r2SCAN run on HfO2 (C2/m) finished: shear modulus (Hill average) = 57.41 GPa, Young's modulus (Hill average) = 156.5 GPa, transverse speed of sound in a polycrystal = 2.656 km/s, elastic Debye temperature = 366.8 K [expt.: HfO2 (P21/c): shear modulus 109.2 GPa (powder, sonic resonance at room temperature), Young's modulus 283.6 GPa (powder, sonic resonance at room temperature), Debye temperature 484 K (polycrystal, from elastic constants, from sonic-resonance elastic moduli)]
SevenNet-l3i5 (machine-learned potential) run on Hf2MoN (Immm) finished: shear modulus (Hill average) = 63.30 GPa, Young's modulus (Hill average) = 170.6 GPa, Poisson's ratio (Hill average) = 0.348, longitudinal speed of sound in a polycrystal = 4.712 km/s, transverse speed of sound in a polycrystal = 2.277 km/s, elastic Debye temperature = 303.1 K